{"compound": "Mg₅N₈Ta₃", "space_group": "R3̄m, rhombohedral", "system": "V_N× center (next to 3 Mg and 3 Ta), 32 atoms per supercell, pure elements as reference", "method": "hybrid DFT (HSE06)", "remark": "doubtful: it includes the strain energy of another functional's geometry", "defect formation energy [eV]": 3.65}
{"compound": "BrInS₂Sn", "space_group": "P2₁/m, monoclinic", "method": "SCAN", "remark": "doubtful: it includes the strain energy of another functional's geometry", "energy of formation [eV/atom]": -0.70}
{"compound": "Ag₆SbSn", "space_group": "Pmm2, orthorhombic", "method": "GAM", "density of states within about 0.4 eV of the Fermi level [states/eV per atom]": 0.256}
{"compound": "NbS₂Te₂W", "space_group": "Cm, monoclinic", "method": "HSEsol", "calculated band gap [eV]": 0.00}
{"compound": "Ca₃Cu₄Si₂", "space_group": "C2/m, monoclinic", "system": "V_Ca× center (13-fold site), 27 atoms per supercell, pure elements as reference", "method": "DFT (r2SCAN)", "defect formation energy [eV]": 2.51}
{"compound": "Co2WSi3", "space_group": "P-4m2", "system": "neutral Co vacancy, 24-atom cell, from the pure elements", "method": "DFT (r2SCAN)", "defect formation energy [eV]": 3.58}
{"compound": "orthorhombic LaGaO3", "space_group": "Pnma", "system": "Ba substituting for La, 1 in 8", "method": "DFT (r2SCAN)", "lattice constant a [Å]": 5.492, "lattice constant b [Å]": 7.784, "lattice constant c [Å]": 5.562, "mean distance from the doped site to its 8 nearest neighbours [Å]": 2.757, "change in volume per atom [%]": 0.533}
{"compound": "CaIn₇Pd₂(100) slab", "space_group": "I4/mmm, tetragonal", "system": "4.6 Å thick film", "method": "DFT (PBEsol)", "surface energy [J/m2]": 0.84}
{"compound": "Pt₂Ru", "space_group": "I4/mmm, tetragonal", "system": "V_Ru× center, 27 atoms/cell", "method": "PBEsol+DMFT", "largest lasting moment of a d shell in the paramagnet [μB]": 0.345, "largest instantaneous moment of a d shell [μB]": 1.629}
{"compound": "Cs₂PbSn₂Te₄", "space_group": "C2/m, monoclinic", "method": "hybrid DFT (HSE06)", "volume [Å³/atom]": 40.8}
{"compound": "CNZr₂", "space_group": "P3m1, trigonal", "method": "hybrid DFT (HSE06)", "density of states within about 0.4 eV of the Fermi level [states/eV per atom]": 0.202}
{"compound": "IrO2", "space_group": "P42/mnm", "method": "DFT (r2SCAN)", "volume [Å³/atom]": 10.6, "measured": "volume 10.68 Å³/atom (diffraction)"}
{"compound": "GaPtRh₆", "space_group": "C2/m, monoclinic", "method": "optB88-vdW", "density of states within about 0.4 eV of the Fermi level [states/eV per atom]": 1.241}
{"compound": "O₃OsSr(001) slab", "space_group": "C2/m, monoclinic", "system": "8.2 Å thick film", "method": "DFT-LDA", "ionization energy [eV]": 4.05}
{"compound": "Fe₇Ni₃(100) slab", "space_group": "C2/m, monoclinic", "system": "6.3 Å thick film", "method": "DFT (PBEsol)", "mean distance to the nearest neighbour [Å]": 2.429, "distance between the film's outermost nuclei [Å]": 5.037, "shortest distance between two atoms [Å]": 2.413}
{"compound": "Au3Sb2", "space_group": "Ibam", "system": "P substituting for Sb, 25% P", "method": "DFT (PBEsol)", "density of states within about 0.4 eV of the Fermi level [states/eV per atom]": 0.416}
{"compound": "AlCu₂LaMg(100) slab", "space_group": "I4̄m2, tetragonal", "system": "6.2 Å thick film", "method": "HSEsol", "calculated band gap [eV]": 0.00}
{"compound": "Hf4AuS8", "space_group": "F-43m", "system": "(001) surface, 5.2 Å film", "method": "MS-PBEl", "density of states within about 0.2 eV of the Fermi level [states/eV per atom]": 0.480}
{"compound": "AlIrNiY₂", "space_group": "Imm2, orthorhombic", "method": "DFT (r2SCAN)", "density of states within about 0.4 eV of the Fermi level [states/eV per atom]": 0.696}
{"compound": "SnS2", "space_group": "R-3m", "system": "sheet, 1 layer", "method": "rVV10", "mean electron mass [m_e]": 0.40}
{"compound": "CrNi₅", "space_group": "Amm2, orthorhombic", "method": "MEAM (force field)", "volume [Å³/atom]": 11.1}
{"compound": "Sc3PdAl3Si2", "space_group": "P31m", "system": "Sn substituting for Si, 1 in 6", "method": "DFT (r2SCAN)", "lattice constant a [Å]": 6.670, "lattice constant c [Å]": 4.080, "mean distance from the doped site to its 9 nearest neighbours [Å]": 2.855, "change in volume per atom [%]": 2.357}
{"compound": "NiAs-type IrSn", "space_group": "P63/mmc", "system": "Co substituting for Sn, 16.7% Co", "method": "DFT (r2SCAN)", "density of states within about 0.4 eV of the Fermi level [states/eV per atom]": 0.535, "spin polarisation near the Fermi level [%]": -20.31, "net spin moment of the cell [μB]": 2.984, "largest spin moment on one atom [μB]": 2.370}
{"compound": "Ni2Cu13", "space_group": "P-1", "method": "vdW-DF2", "remark": "doubtful: it includes the strain energy of another functional's geometry", "energy of formation [eV/atom]": 0.09}
{"compound": "ReSTe", "space_group": "F4̄3m, cubic", "system": "Ge_Re center, sublattice concentration 1/16", "method": "DFT (r2SCAN)", "lattice constant a [Å]": 10.20, "mean distance from the doped site to its 3 nearest neighbours [Å]": 2.494, "change in volume per atom [%]": 1.910}
{"compound": "AsNaTe₂Zr₂", "space_group": "R3̄m, rhombohedral", "system": "Na_Te× center, 24 atoms/cell", "method": "DFT (r2SCAN)", "density of states within about 0.4 eV of the Fermi level [states/eV per atom]": 0.275}
{"compound": "Ca₂I₆Pb", "space_group": "P3̄1m, trigonal", "system": "V_Ca× center, 27 atoms/cell", "method": "HSE06+SOC", "calculated widest gap near the Fermi level [eV]": 3.416, "largest spin moment on one atom [μB]": 0.000}
{"compound": "Sb₂Se₅Sn₂", "space_group": "P3̄m1, trigonal", "system": "Si_Sb center, sublattice concentration 1/8", "method": "r2SCAN+rVV10", "lattice constant a [Å]": 4.082, "lattice constant c [Å]": 16.53, "mean distance from the doped site to its 6 nearest neighbours [Å]": 2.781, "change in volume per atom [%]": -1.991}
{"compound": "Ga5P2AsSb2", "space_group": "Imm2", "system": "(010) surface, 8.1 Å film", "method": "DFT (r2SCAN)", "electron affinity [eV]": 4.04}
{"compound": "molybdenum phosphide", "system": "film, in (110) orientation,, thickness ≈ 8 Å, N substituted for the outermost P", "method": "HSE12", "density of states within about 0.2 eV of the Fermi level [states/eV per atom]": 0.362}
{"compound": "Nb4Mo3Cr", "space_group": "P4/mmm", "method": "hybrid DFT (HSE06)", "density of states within about 0.4 eV of the Fermi level [states/eV per atom]": 0.643}
{"compound": "B₆MoZr₂(101̄0) slab", "space_group": "P6/mmm, hexagonal", "system": "4.6 Å thick film", "method": "r2SCAN+SOC", "work function [eV]": 4.13}